Simulation summary

HSEsol gives Rh5Pt (space group Cmmm) a calculated electronic band gap of 0.00 eV. PBEsol predicts that ReNi4Pd2Zn (space group P-4m2) has a density of states within about 0.2 eV of the Fermi energy of 0.787 states/eV per atom. r2SCAN+D3(BJ) gives C8H6N2O2S4 (space group P-1) an electron effective mass of 0.99 m0. r2SCAN+rVV10 gives Au3Ni5 (space group I-4m2) (FM ordering) a total magnetic moment per atom of 0.39 μB/atom. LDA predicts that ScRhIn5 (space group P4/mmm) (+1% uniaxial strain along [100]) has a density of states within about 0.2 eV of the Fermi energy of 0.358 states/eV per atom. N12-SX predicts that CaCu2GeSe4 (space group I-4) has a calculated min. direct gap of 1.462 eV and a median optical excitation energy of 4.862 eV. PBEsol predicts that Mn2Fe5Co (space group Imm2) has a density of states within about 0.2 eV of the Fermi energy of 1.274 states/eV per atom. WC gives Zr5Cr (space group Cmmm) a total magnetic moment per atom of 0.30 μB/atom. PBEsol predicts that KBaMo6Se6 (space group P-6) has a calculated electronic band gap of 0.00 eV. PBEsol gives AlLuO3 (space group R-3c) a calculated min. direct gap of 3.184 eV. LDA gives Mg2ZrGeO6 (space group R3) (remark: doubtful: it includes the strain energy of another functional's geometry) an E_form of -2.95 eV atom⁻¹. MGGAC gives HfPt2Se6 (space group C2/m) (remark: doubtful) an extinction coefficient k at 589 nm of 1.172. PBEsol predicts that TiNi6Ga (space group P4/mmm) (+1.8% shear strain between [100] and [001]) has a density of states within about 0.2 eV of the Fermi energy of 0.789 states/eV per atom, a total energy per atom referenced to zero strain of 1.556 meV atom⁻¹ and a τ_shear of 2.497 GPa. PBEsol+D3(BJ) predicts that CaCu2SiTe3S (space group Pc) has a V/N of 24.7 Å3/atom. PET-OMat-S (machine-learned potential) predicts that NiAu5 (space group C2/m) has a Hill shear modulus of 17.28 GPa, a Young's modulus E in the Hill approximation of 49.82 GPa, a Poisson's ratio νH in the Hill approximation of 0.441, a longitudinal wave velocity of the polycrystalline aggregate of 3.093 km/s, a transverse acoustic velocity vT in polycrystalline form of 1.002 km/s and a Debye temperature from elastic wave velocities of 132.6 K. LDA gives In2Te (space group Fmm2) (+5.4% shear strain between [100] and [010]) a density of states within about 0.2 eV of the Fermi energy of 0.370 states/eV per atom, an average Fermi velocity of 7.760 10⁵ m/s, a total energy per atom referenced to zero strain of 7.787 meV atom⁻¹ and a τ_shear of 1.520 GPa. r2SCAN gives BaZnIn6 (space group P4/mmm) a V/N of 27.7 Å3/atom. PBEsol gives HfTiC (space group P4/nmm) a calculated electronic band gap of 0.00 eV. PBEsol+DMFT predicts that V (space group Pm-3n) has a calculated electronic band gap of 0.00 eV. In experiments on V (Im-3m), the band gap is 0 eV (a metal, no gap). WC predicts that Mn3FeHg2Al2 (space group Fmmm) has a density of states within about 0.2 eV of the Fermi energy of 0.556 states/eV per atom, a spin polarisation near the Fermi level of -31.61 % and a maximum local spin moment of 2.907 μ_B. PBEsol predicts that V3CoN2 (space group P6_3/mmc) has an E_form of -0.84 eV atom⁻¹. B1WC gives silver indium telluride (AgInTe2) (space group Pmc2_1) a lowest photon energy hν with α ≥ 10 μm⁻¹ of 2.231 eV, a R at 589 nm of 27.61 %, a n(589 nm) of 3.158, an extinction coefficient k at 589 nm of 0.400, a n(193 nm) of 1.579 and an extinction coefficient k at 193 nm of 2.244. In experiments on AgInTe2 (chalcopyrite, I-42d), the refractive index is 3.4. PBEsol predicts that Cd3STe2 (space group Imm2) has a volumetric mass density of 5.619 g cm⁻³, an average nearest-neighbor distance of 2.625 angstrom, a length of lattice vector a of 4.438 angstrom, a b-axis lattice constant of 13.33 angstrom, a lattice parameter c of 6.239 angstrom and an average of the 4 shortest interatomic distances from the Cd site of 2.719 angstrom. PBEsol predicts that Ca4Co3Ir3Pb2 (space group R-3m) (+1% biaxial strain in the (0001) plane) has a V/N of 18.9 Å3/atom. HISS gives magnesium sulfide (MgS) (space group R3m) a V/N of 22.5 Å3/atom. Measurements on MgS (Fm-3m) find a volume of 17.61 Å³/atom (diffraction). DSH gives SiCl2F3I (space group Cmce) (at 2 GPa) a calculated electronic band gap of 5.06 eV. rVV10 gives C4H10N2S4 (space group P2_1/c) (under 8 GPa) (remark: without LO-TO splitting) a highest Γ-point phonon frequency of 3283 cm⁻¹. PET-OMAD-S (machine-learned potential) predicts that ordered TiSi0.75Ge0.25 (space group P2/m) (under uniaxial strain of +1.5% in the [100] direction) has a V/N of 14.6 Å3/atom. r2SCAN predicts that YCo2NiGa4 (space group R-3m) (-0.5% uniaxial strain along [0001]) has a V/N of 14.8 Å3/atom. r2SCAN+D3(BJ) predicts that C10H8N6 (space group P2_1/c) ([100]–[010] shear strain: +3.38%) has a total energy per atom referenced to zero strain of 0.264 meV atom⁻¹ and a τ_shear of 0.259 GPa. M06-SX predicts that beryllium telluride (BeTe) (space group P-3m1) has a calculated electronic band gap of 2.66 eV. In experiments on BeTe (F-43m), the band gap is 2.8 eV. r2SCAN+SOC gives In5AlP4Sb2 (space group P3m1) an E_form of -0.30 eV atom⁻¹.